Computed values

Calculations on PtSnBr₆ in R3 with r2SCAN+rVV10 yield a density of 5.39 g/cm³, an energy above competing phases of 53 meV/atom and a cohesive energy of 2.83 eV/atom.

With r2SCAN meta-GGA, we obtain for EuI2 in Pnma a volume of 42.3 Å³/atom. When it is measured, the volume is 41.82 Å³/atom (293 K, diffraction).

With r2SCAN meta-GGA, we obtain for K₂BeSiO₄ in I4̄ a volume of 12.5 Å³/atom.

With r2SCAN meta-GGA, we obtain for thallium hexafluoroarsenate (TlAsF₆) in R3̄m an electronic permittivity by r2SCAN of 2.33.

Calculations on glaserite-type Rb₃YV₂O₈ with r2SCAN meta-GGA yield a net magnetic moment of 0.00 μB/atom.

With r2SCAN meta-GGA, we obtain for antifluorite dipotassium oxide a volume of 21.5 Å³/atom. As measured, it has a volume of 22.22 Å³/atom (diffraction).

Calculations on Li₂Cu₂O₃ in Immm with r2SCAN meta-GGA yield a volume of 10.8 Å³/atom.

Calculations on perovskite calcium ferrate(IV) in Pnma with r2SCAN meta-GGA yield a formation energy of -2.27 eV/atom.